Calculated properties

LiNbO3-type ZnGeO3 in R3c by DFT (PBEsol) → volume 9.8 Å³/atom
Ti in Fm-3m by DFT (PBEsol) → density of states within about 0.2 eV of the Fermi level 1.638 states/eV per atom, mean Fermi velocity 3.576 10⁵ m/s
CuMgSe₂ in Pmn2₁ by DFT (PBEsol) → volume 22.9 Å³/atom
Al₂GaO₆Sc in R3 by SevenNet-l3i5 (machine-learned potential) → elastic constant C44 85.11 GPa, Poisson's ratio (Hill average) 0.294, longitudinal speed of sound in a polycrystal 8.546 km/s, transverse speed of sound in a polycrystal 4.614 km/s, elastic Debye temperature 715.5 K
CdO in Fm-3m, at 3 GPa by DFT (PBEsol) (remark: doubtful) → density of states within about 0.2 eV of the Fermi level 0.042 states/eV per atom
MgTe in Fm-3m by DFT (PBE) → bulk modulus 47 GPa
K2SiF6 in Fm-3m by WC → calculated band gap 8.15 eV; vs experimental value: optical gap = 9.6 eV (powder, 7.3 K, exciton peak in synchrotron VUV luminescence excitation spectrum)
ilmenite-type LiNbO3 in R-3 by HSE06@PBE → calculated band gap 5.86 eV; vs experimental value: LiNbO3 (R3c): band gap = 4.19 eV (ultraviolet reflectivity)
ordered Mg₀.₈Zn₀.₂O in I4/m, +2% biaxial strain in the (001) plane, other dimensions held by DFT (PBEsol) → mean electron effective mass 0.31 m_e
CuAu-I-type GaSb₀.₅As₀.₅ by DFT (PBE) → formation energy -0.22 eV/atom
BaOSZn in Cmcm, +2.4% biaxial strain in the (100) plane by DFT (PBEsol) → volume 19.6 Å³/atom; vs experimental value: unstrained BaOSZn (Cmcm): volume = 19.47 Å³/atom (240 K, diffraction)
AuBi₂PdSn₆ in C2, on the lattice of NiAuSn6Bi2 by AM05 → density of states within about 0.2 eV of the Fermi level 0.431 states/eV per atom
Hf3TiSe8, sheet by DFT (PBE) → ionization energy 5.47 eV
Se₈SnTa₃, isolated sheet by DFT (PBE) → density of states within about 0.2 eV of the Fermi level 0.433 states/eV per atom
ordered NiGe₀.₄Si₀.₆ in P4/mmm by SevenNet-0 (machine-learned potential) (remark: doubtful: it relaxed to a cell whose proportions differ from the given one's by over 8%; without LO-TO splitting) → highest zone-center phonon frequency 331 cm-1
Zr3TiO8 in Amm2 by r2SCAN meta-GGA → volume 11.0 Å³/atom
CsN₆W₂ in Fd-3m, at 2.5 GPa by DFT (PBE) → lattice constant a 10.65 Å, density 6.432 g/cm³, mean distance to the nearest neighbour 2.133 Å, shortest distance from W to its first shell of neighbours 1.975 Å, longest distance from W to its first shell of neighbours 1.975 Å, change in volume -2.706 %
NbMo in Pm-3m by MACE-MPA-0 (machine-learned potential) → longitudinal speed of sound in a polycrystal 6.131 km/s, transverse speed of sound in a polycrystal 2.763 km/s, elastic Debye temperature 361.5 K; vs experimental value: Nb0.5Mo0.5 (alloy, bcc, Im-3m): Debye temperature = 380 K (calorimetric)
CoCuAl2 in P4/mmm by EAM (force field) → volume 13.4 Å³/atom
ZnHgTe2 in R3m, -2% biaxial strain in the (0001) plane by r2SCAN+SOC (remark: doubtful: the gap is so narrow that the bands may be crossed or inverted) → calculated smallest direct gap 0.117 eV
TiVSi2 in Cmmm, at 4 GPa by RPBE → density of states at the Fermi level 0.654 states/eV per atom
C₂Cd₂Re in Imm2 by DFT (PBE) (remark: doubtful: it includes the strain energy of another functional's geometry) → formation energy 1.02 eV/atom
CdCu₂O₄Sn in P-3m1, +0.75% biaxial strain in the (0001) plane by DFT (PBEsol) (remark: doubtful: the average over energy may be far from the value at the Fermi level itself, and can even change the other way) → density of states within about 0.2 eV of the Fermi level 0.435 states/eV per atom
FeS₂Se₂Zr₂ in Cm, -0.5% biaxial strain in the (001) plane by DFT-LDA → net magnetic moment 0.29 μB/atom